| Formula | Space group | Method | Remark | Result | expt. |
|---|---|---|---|---|---|
| hexagonal WGdRa2O6 | P6_3/mmc, #194 | r²SCAN+U | the magnetic order is undecided | magnetic moment 0.00 μB per atom | - |
| rhombohedral MnSr2TeO6 | R-3, #148 | r²SCAN+U | - | largest atomic moment 4.18 μB; magnetisation 0.00 T; lead of parallel spins over the best other order -30 meV per magnetic atom | - |
| FeAlO3 | R-3 | r²SCAN+U | - | volume 9.4 Å³ per atom | FeAlO3 (Pna21): volume 9.85 Å³/atom (298 K, diffraction) |
| CaPdF4 | I4/mcm | HSE | - | calculated least direct gap 3.44 eV | - |